triclinic Zn₄HgSeTe₄ (P1)
functional: Stillinger-Weber (force field)
cell volume per atom: 28.2 Å^3/atom

Mg3CdHf4Pt6 (Pm)
functional: HSE06 hybrid DFT
cell volume per atom: 18.7 Å^3/atom

chalcopyrite zinc silicon arsenide
functional: HSE06 hybrid DFT
cell volume per atom: 21.6 Å^3/atom

LaOBr (P4/nmm)
functional: r2SCAN meta-GGA
cell volume per atom: 21.8 Å^3/atom
lab value: volume = 21.31 Å³/atom (diffraction)

rhombohedral CsK₃Hf₄Te₈ (R3m)
functional: PET-OMat-S (machine-learned potential)
cell volume per atom: 32.5 Å^3/atom

YScS3 (Cmcm)
functional: DFT-LDA
cell volume per atom: 19.4 Å^3/atom

Mg4AuZn3 (R-3m)
functional: DFT (PBEsol)
cell volume per atom: 17.2 Å^3/atom

Zn2SnGeAs4 (I-4)
functional: DFT (PBEsol)
cell volume per atom: 23.8 Å^3/atom

monoclinic tungsten monoboride (P2₁/m)
functional: DFT (PBEsol)
cell volume per atom: 10.3 Å^3/atom
lab value: WB (I41/amd): volume = 10.27 Å³/atom (diffraction)

orthorhombic CaCu₂In (Pmma)
functional: PET-OMat-S (machine-learned potential)
cell volume per atom: 19.5 Å^3/atom

tetragonal Mn₂Ga (I4/mmm)
functional: r2SCAN meta-GGA
cell volume per atom: 11.4 Å^3/atom

orthorhombic hafnium molybdate
functional: SevenNet-0+D3(BJ) (machine-learned potential)
cell volume per atom: 18.2 Å^3/atom